Calculated properties

Compound & Space group & Case & Functional & Remark & Volume [Å³ per atom] & observed \\
\hline
hexagonal diamond tin & - & - & LAK & - & 38.3 & Sn (I41/amd): volume = 27.05 Å³/atom (diffraction) \\
MoHfS4 & Pm, No. 6 & -2% (001) biaxial strain & PBE+D3(BJ) & - & 18.2 & - \\
GaInNAs & R3m, No. 160 & - & DFT-PBE & - & 19.8 & - \\
Ge7SeTe6 & R3, No. 146 & -3.6% (0001) biaxial strain & DFT-PBEsol & doubtful: it relaxed to a cell whose proportions differ from the given one's by over 8% & 24.7 & - \\
L1₁-ordered CuPt & - & +0.5% (0001) biaxial strain & DFT-PBE & - & 14.2 & - \\
AlTaO4 & C2/m & - & DFT-PBE & - & 12.1 & volume = 11.73 Å³/atom (diffraction) \\
NiAs-type ScTe & P63/mmc & started as NiAs type & DFT-PBE & - & 25.8 & - \\
ScZn2CuSe4 & I-42m, No. 121 & -3% (001) biaxial strain & PET-OMAD-S (machine-learned potential) & - & 22.5 & - \\
SnPbAs2 & R3m, No. 160 & - & DFT (LDA) & - & 32.6 & - \\
ordered Ge0.75Sn0.25 & P-3m1, No. 164 & - & DFT-PBE & - & 26.9 & - \\
NbTaMgO6 & P-421m, No. 113 & -0.8% strain applied along the [001] axis & DFT-r2SCAN & - & 11.4 & - \\
Al3PAs2 & Imm2, No. 44 & - & PET-OMAD-S (machine-learned potential) & - & 22.0 & - \\
PbZrO3 (lead zirconate) & Cmcm, No. 63 & +1.6% strain applied along the [100] axis & PET-OMat-S (machine-learned potential) & - & 14.6 & unstrained PbZrO3 (Pbam): volume = 14.27 Å³/atom (100 K, diffraction) \\
copper(I) bromide-IV & - & - & DFT (LDA) & - & 19.9 & CuBr (F-43m): volume = 23.03 Å³/atom (diffraction) \\
Ni2Pt2SiGe3 & Pm, No. 6 & - & SevenNet-0 (machine-learned potential) & - & 14.9 & - \\
cerussite (lead carbonate) & Pnma, No. 62 & +1% (001) biaxial strain & r2SCAN+rVV10 & - & 13.0 & unstrained PbCO3 (Pnma): volume = 13.54 Å³/atom (diffraction) \\